First-principles data

## tetragonal ZrMoN [P4/nmm], under 4 GPa
DFT-r2SCAN results
remark: without LO-TO splitting
highest optical phonon frequency at Γ: 568 cm⁻¹

## CsRbLi2S2 [P4mm]
HSE06+BSE results
589 nm refractive index with excitonic contributions included: 2.242

## ceria (cerium(IV) oxide) [Fm-3m]
PBEsol+D3(BJ) results
volume per atom: 13 Å³ per atom
experiment: volume = 13.19 Å³/atom (295 K, diffraction)

## tetragonal Al2SiTe [I-42d]
TASK results
hole effective mass (harmonic mean over directions): 0.305 mₑ

## orthorhombic TlIn4I2Br3 [Imm2]
DFT-PBEsol results
E_form: -0.7 eV/atom

## B2 FeV, (001) plane strained biaxially by -2%
r2SCAN+SOC results
remark: doubtful
calculated VBM–CBM gap: 0.0 eV

## cubic NbRu2Al [Fm-3m], (001) plane strained biaxially by +1%
DFT-PBEsol results
DOS near E_F (about ±0.2 eV): 0.079 states/eV per atom
strain energy: 4.117 meV atom⁻¹
average in-plane stress (tensile positive): 4.572 GPa

## In3GaSe2S2 [R3m], at 1.5 GPa
rVV10 results
volume per atom: 26 Å³ per atom